Compound & Space group & Theory & Quasiparticle band gap from QSGW including vertex corrections [eV] & Smallest direct gap in vertex-corrected quasiparticle self-consistent GW [eV] & measured \\
\hline
trigonal ordered AlSe0.5S0.5 & P3m1 & QSGW with the vertex & 1.36 & 1.43 & - \\
hexagonal SnKAs & P63mc & QSGW with the vertex & 1.15 & 1.18 & optical gap = 0.65 eV (from a Tauc plot for an indirect gap, at an unstated temperature, by diffuse reflectance) \\
tetragonal ordered Mg0.25Zn0.75Se & I-42m & QSGW with the vertex & 3.37 & 3.37 & - \\
tetragonal ZrBaN2 & P4/nmm & QSGW with the vertex & 2.56 & 2.63 & band gap = 1.97 eV (polycrystal, optical absorption edge), smallest direct gap = 1.99 eV (298 K, diffuse reflectance) \\
MgZn4S5 & I-4 & QSGW with the vertex & 4.28 & 4.28 & - \\
defect chalcopyrite ZnGa2S4 & I-4 & QSGW with the vertex & 4.29 & 4.29 & - \\
rhombohedral CuGeAsS & R3m & QSGW with the vertex & 0.47 & 0.47 & - \\